bismuth dioxide (BiO2) [C2/c] was studied in r²SCAN, where its r2SCAN-BTE κ_l ∥ a at 300 K equals 5.18 W m-1 K-1, its κ_lat,b (300 K, BTE, r2SCAN) equals 4.14 W m-1 K-1, its r2SCAN BTE lattice thermal conductivity along c at 300 K equals 5.50 W m-1 K-1, its phonon mean free path at 50% cumulative lattice thermal conductivity at 300 K (BTE, r2SCAN) equals 19.2 nm, its isotopically pure average lattice thermal conductivity at 300 K (r2SCAN, BTE) equals 4.65 W m-1 K-1 and its four-phonon (4ph) share of scattering among the phonons responsible for heat transport at 300 K from the Peierls–Boltzmann equation in r2SCAN equals 9.3 %.
Heusler Cu2HfAl [Fm-3m] was studied in r²SCAN, where its bulk modulus B equals 149 GPa.
chalcopyrite lithium gallium telluride was studied in Boltzmann equation in r2SCAN, where its ratio of coherence conductivity κ_c to total lattice thermal conductivity κ_L at 300 K (BTE with the r2SCAN functional) equals 1.30 %, its ratio of maximum to minimum directional lattice thermal conductivity at 300 K from the Boltzmann transport equation with the r2SCAN functional equals 1.41, its lattice thermal conductivity along the least conductive direction at 300 K (r2SCAN) equals 5.75 W m-1 K-1, its mean phonon Γ/ω at 300 K (r2SCAN BTE) equals 1.07 % and its BTE-calculated mean phonon thermal conductivity κ_ph at 300 K using the r²SCAN functional equals 6.54 W m-1 K-1.
BaCu2Al3 [P6/mmm] was studied in r²SCAN, where its volumetric mass density equals 4.98 g/cc, its E_compound − E_competing phases equals 96 meV/atom, its crystal binding energy relative to isolated atoms equals 3.67 eV per atom and its density of states at the Fermi level equals 0.33 per eV per atom.
Within the Boltzmann equation for a metal (r2SCAN, scaled by Ziman's formula, with PBEsol's spin-orbit correction), HfGeSe [P4/nmm] is found to have a Ziman resistivity ρ_e-ph at T = 77 K (r²SCAN plus SOC correction, if any) of 3.68 uOhm cm.
Within r2SCAN+rVV10, β-hafnium molybdate [C2/c] is found to have a modulus of rigidity of 51 GPa and an E-modulus of 132 GPa.
ScAgIn2 [P4/mmm] was studied in r²SCAN, where its magnetization M equals 0.00 μB/atom.
Within r²SCAN, the (10-10) facet of wurtzite magnesium oxide [P63mc] is found to have a specific surface energy of 1.49 J m⁻². Experimentally, MgO (Fm-3m) has a mean surface energy of 1 J/m² (298 K, in vacuum or inert gas).
Within r²SCAN, Zr2Zn2Al [I4/mmm] is found to have a magnetization M of 0.00 μB/atom.
KAg2PS4 [I-42m] was studied in r2SCAN+rVV10, where its maximum zone-center phonon frequency without the nonanalytic correction equals 531 cm^-1, its position of the strongest IR band equals 531 cm^-1, its ratio of strongest-line to total infrared intensity (I_max/I_tot) equals 46 %, its maximum IR mode intensity equals 998 km/mol per formula unit and its ΣI_IR/V (all modes) equals 12.39 km/mol per Å³.
Within r2SCAN+rVV10, RbNa2YI6 [C2] is found to have a modulus of rigidity of 6 GPa and an E-modulus of 15 GPa.
The (10-2) facet of SnTe3 [P21/m] was studied in r2SCAN+rVV10, where its specific surface energy equals 0.32 J m⁻².
Within r²SCAN, the (11-22) facet of NiVTe2 [P-3m1] is found to have a specific surface energy of 0.62 J m⁻².
The (101) facet of Ba8Bi4H2O [I4/mmm] was studied in r²SCAN, where its specific surface energy equals 0.51 J m⁻².
Within rev-vdW-DF2, BiSb2Te3 [P-3m1] is found to have a volumetric mass density of 6.95 g/cc, an E_compound − E_competing phases of 2 meV/atom and a density of states at the Fermi level of 0.02 per eV per atom.
Within r²SCAN, the (01-12) facet of ScHf3Co8 [R3m] is found to have a specific surface energy of 2.56 J m⁻².
Within r²SCAN, Ca4MnO5 [C2/m] is found to have a modulus of rigidity of 74 GPa and an E-modulus of 186 GPa.
Zr6NiGa2 [P-62m] was studied in r²SCAN, where its cell volume per atom equals 19.9 Å3/atom.
Within HSEsol, antiperovskite Sr3GeO [Pnma] is found to have a magnetization M of 0.00 μB/atom.
Within r2SCAN+rVV10, Hg2ZnSe3 [Imm2] is found to have a volumetric mass density of 7.32 g/cc, an E_compound − E_competing phases of 25 meV/atom and a crystal binding energy relative to isolated atoms of 2.30 eV per atom.
As2Te2Se [R-3m] was studied in perturbation theory (r2SCAN), where its optical dielectric constant (AMSET input) equals 32.9.
Within an independent-particle absorption spectrum (r2SCAN+rVV10, shifted to HSE06's gap), CaAlSiH [P3m1] is found to have a theoretical blueshift of the optical absorption onset from the electronic band gap of 0.83 eV, a birefringence at 589 nm of 0.484 and an index of refraction at 589 nm of 4.49.
Within r²SCAN, barium zinc oxysulfide (BaZnOS) [Cmcm] is found to have a magnetization M of 0.00 μB/atom.
Within Boltzmann equation in r2SCAN+rVV10, Ca5Al2Sb6 [Pbam] is found to have a ratio of coherence conductivity κ_c to total lattice thermal conductivity κ_L at 300 K (BTE with the r2SCAN functional) of 7.86 %, a ratio of maximum to minimum directional lattice thermal conductivity at 300 K from the Boltzmann transport equation with the r2SCAN functional of 1.89, a worst-direction phonon thermal conductivity k_ph at 300 K (Boltzmann transport, r2SCAN) of 1.48 W m-1 K-1, a mean phonon Γ/ω at 300 K (r2SCAN BTE) of 1.64 % and an isotropically averaged lattice contribution to the thermal conductivity at 300 K (vdW-corrected r2SCAN) of 1.94 W m-1 K-1. Experimentally, Ca5Al2Sb6 (Pbam) has a thermal conductivity of 1.5 W/(m K) (polycrystal, 305 K, less the electrons' part).
Within BSE on r2SCAN, NaZn(SO4)F [C2/c] is found to have a fluorine K-edge XANES linear dichroic signal of 3.71 Mb and an E_CBM − E_peak for the first F K-edge XANES peak (BSE) of 0.9 eV.
Within Meep, on r2SCAN, Tb3Ag3Ga8 [Immm] is found to have an extinction ratio of the wire-grid polariser at a wavelength of 365 nm of 33.6 dB and a pass-axis transmittance of the wire grid at 365 nm of 70 %.
Within r²SCAN, ScZr2N3 [Immm] is found to have a r2SCAN logarithmically averaged phonon energy ħω_log of 36.7 meV, a r2SCAN London penetration depth λ_L in the clean limit of 35 nm, a r2SCAN superconducting coherence length in the clean limit of 281 nm, a relative spread of the superconducting gap Δ_k across the Fermi surface in r2SCAN of 46 % and a λ⟨ω²⟩ (r2SCAN) of 995 meV².
The (211) surface of TlGaCl4 [Pnma] was studied in r²SCAN, where its specific surface energy equals 0.09 J m⁻².
Hf2TcAl [Fm-3m] was studied in r²SCAN, where its magnetization M equals 0.00 μB/atom.
YSb3Te6 [R3m] was studied in r2SCAN+D4, where its magnetization M equals 0.00 μB/atom.
CrPSe3 [C2/m] was studied in HSE06, where its theoretical min. direct gap equals 0.51 eV.
Within r²SCAN, the (10-1) facet of CaLaMgTaO6 [Pc] is found to have a specific surface energy of 1.44 J m⁻².